{"compound": "HfS4Ti", "space_group": "P-4m2", "method": "MACE-MPA-0 (machine-learned potential)", "cell volume per atom [Å³ per atom]": 19.2}
{"compound": "In4AlP3As2", "space_group": "R3m", "system": "-1.6% biaxial strain in the (0001) plane", "method": "DFT-PBE", "cell volume per atom [Å³ per atom]": 25.8}
{"compound": "AsGaInP", "space_group": "R3m", "system": "(0001) in-plane biaxial strain of -1%", "method": "PET-OMat-S (machine-learned potential)", "cell volume per atom [Å³ per atom]": 24.7}
{"compound": "BrHg2P", "space_group": "R3m", "method": "DFT-PBE", "cell volume per atom [Å³ per atom]": 31.7}
{"compound": "S2SeSn4Te", "space_group": "C2/m", "system": "(100) in-plane biaxial strain of -0.5%", "method": "DFT (r2SCAN)", "cell volume per atom [Å³ per atom]": 26.9}
{"compound": "C7Sn", "space_group": "P-6m2", "method": "PBE+D3(BJ)", "cell volume per atom [Å³ per atom]": 12.3}
{"compound": "Cd2S4SeZn3", "space_group": "R3m", "system": "(0001) in-plane biaxial strain of -1.2%", "method": "Stillinger-Weber (force field)", "cell volume per atom [Å³ per atom]": 21.8}
{"compound": "Cd2InPO2", "space_group": "I4/mmm", "method": "DFT-PBE", "cell volume per atom [Å³ per atom]": 18.2}
{"compound": "Ga4InSb5", "space_group": "R3m", "system": "-1.5% uniaxial strain parallel to [0001]", "method": "PET-OMat-S (machine-learned potential)", "cell volume per atom [Å³ per atom]": 31.0}
{"compound": "6H-silicon carbide", "method": "PET-MAD-S 1.6 (machine-learned potential)", "cell volume per atom [Å³ per atom]": 10.4, "experiment": "volume 10.36 Å³/atom (6-layer polytype, diffraction)"}
{"compound": "Mo2SSe3", "space_group": "P3m1", "method": "r2SCAN+D3(BJ)", "cell volume per atom [Å³ per atom]": 19.8}
{"compound": "CoCr2Mn", "space_group": "P3m1", "method": "PET-OMat-S (machine-learned potential)", "cell volume per atom [Å³ per atom]": 11.2}
{"compound": "AgCo4", "space_group": "C2", "method": "DFT-PBEsol", "cell volume per atom [Å³ per atom]": 11.8}
{"compound": "C2GeSn", "space_group": "R3m", "method": "rev-vdW-DF2", "cell volume per atom [Å³ per atom]": 14.2}
{"compound": "Na4O8SSe", "space_group": "F222", "system": "-1.2% uniaxial strain parallel to [100]", "method": "DFT (r2SCAN)", "cell volume per atom [Å³ per atom]": 13.1}
{"compound": "HfN3NbTa", "space_group": "Imm2", "system": "pressure: 8 GPa", "method": "PET-OMat-S (machine-learned potential)", "cell volume per atom [Å³ per atom]": 10.9}
{"compound": "PbHfCO", "space_group": "P3m1", "system": "at 3 GPa", "method": "rev-vdW-DF2", "cell volume per atom [Å³ per atom]": 17.9}
{"compound": "InAlPAs", "space_group": "P3m1", "method": "GFN1-xTB (tight binding)", "cell volume per atom [Å³ per atom]": 23.7}
{"compound": "half-Heusler LiMgP", "space_group": "F-43m", "method": "r2SCAN+rVV10", "cell volume per atom [Å³ per atom]": 17.7}
{"compound": "wurtzite GaP", "space_group": "P63mc", "system": "+1.2% uniaxial strain along [11-20]", "method": "rVV10", "cell volume per atom [Å³ per atom]": 21.3, "experiment": "unstrained GaP (F-43m): volume 20.24 Å³/atom (diffraction)"}
{"compound": "S3Se5W4", "space_group": "P3m1", "system": "+0.75% uniaxial strain parallel to [0001]", "method": "rev-vdW-DF2", "cell volume per atom [Å³ per atom]": 19.7}
{"compound": "Fe3GaO6", "space_group": "R3", "method": "DFT-PBEsol", "cell volume per atom [Å³ per atom]": 9.7}
{"compound": "zinc-blende CdTe", "space_group": "F-43m", "system": "+0.75% biaxial strain in the (001) plane", "method": "PBEsol+D3", "cell volume per atom [Å³ per atom]": 32.9, "experiment": "unstrained CdTe (F-43m): volume 34.01 Å³/atom (diffraction)"}
{"compound": "O6Si2Sn", "space_group": "C2", "method": "SevenNet-l3i5 (machine-learned potential)", "cell volume per atom [Å³ per atom]": 14.8}
{"compound": "Pt5TlPb", "space_group": "P4/mmm", "method": "DFT-PBE", "cell volume per atom [Å³ per atom]": 18.9}
{"compound": "Ge3Si11", "space_group": "Imm2", "system": "-1.5% uniaxial strain parallel to [100]", "method": "GFN1-xTB (tight binding)", "cell volume per atom [Å³ per atom]": 22.3}
{"compound": "Bi2PbTe4", "space_group": "I-4m2", "system": "pressure: 1.5 GPa", "method": "PET-OMAD-S+D3(BJ) (machine-learned potential)", "cell volume per atom [Å³ per atom]": 32.3}
{"compound": "Sr2TiHfO6", "space_group": "P4/mmm", "method": "DFT-PBE", "cell volume per atom [Å³ per atom]": 13.3}
{"compound": "AlB3P4", "space_group": "Imm2", "method": "r2SCAN+D3(BJ)", "cell volume per atom [Å³ per atom]": 18.2}
{"compound": "NiSiTa", "space_group": "F-43m", "method": "MACE-MPA-0 (machine-learned potential)", "cell volume per atom [Å³ per atom]": 14.9}
{"compound": "SnGeBi2Se5", "space_group": "R3m", "method": "rev-vdW-DF2", "cell volume per atom [Å³ per atom]": 27.8}
{"compound": "GeO8Si2Zr", "space_group": "I-4", "system": "(001) in-plane biaxial strain of +1.5%", "method": "DFT-PBEsol", "cell volume per atom [Å³ per atom]": 9.5}